Simulation summary

At the r2SCAN level, VRuP in P-62m, #189 shows a formation energy of -0.77 eV per atom.
As measured, SnO2 (Pbcn) has a band gap of 3.74 eV (film, optical transmission). At the HSE06 level, α-PbO2-type tin dioxide in Pbcn, #60 shows a calculated band gap of 3.13 eV.
At the r2SCAN level, TlPH2 in Cmcm, #63 (no spin) shows a formation energy of 0.09 eV per atom.
At the r2SCAN level, CaLu2UN4 in I4/mmm, #139 shows a volume of 13.9 Å³ per atom.
At the r2SCAN level, ZnBeCr4S8 in F-43m, #216 shows a largest atomic moment of 2.70 μB, a magnetisation of 0.00 T and a lead of parallel spins over the best other order of -25 meV per magnetic atom.
According to r2SCAN, Cu6TiWS8 in F-43m, #216 has a formation energy of -0.67 eV per atom.
At the r2SCAN+U level, Sr2AgFeO6 in I4/m, #87 shows a largest atomic moment of 3.47 μB and a lead of parallel spins over the best other order of -212 meV per magnetic atom.
According to r2SCAN+U+V, CrClF2 in I4_1/amd, #141 (element: Cr) has a mean U by linear response in r2SCAN of 5.57 eV and a mean V to the ligands by linear response in r2SCAN of 1.06 eV.
At the r2SCAN+U+rVV10 level, CrTiF5 in C2/c, #15 shows a formation energy of -3.24 eV per atom.
According to PBE, SrCa in P-6m2 has a volume of 48.6 Å³ per atom.
At the r2SCAN level, Pt8In2Al in P4/mmm, #123 shows a magnetic moment of 0.00 μB per atom.
At the r2SCAN level, YAsO3 in Pnma shows a formation energy of -2.59 eV per atom.
At the r2SCAN+U level, Fe2V4O13 in C2/m shows a formation energy of -2.08 eV per atom.
According to r2SCAN+rVV10, As3O4F in P1, #1 has a density of 4.00 g/cm³, an energy above competing phases of 20 meV/atom and a cohesive energy of 4.13 eV/atom.
According to r2SCAN+rVV10, Th2FeP2 in P6_3/mmc, #194 has a formation energy of -1.22 eV per atom.
At the r2SCAN level, FeSbO4 in I41md shows a volume of 11.0 Å³ per atom.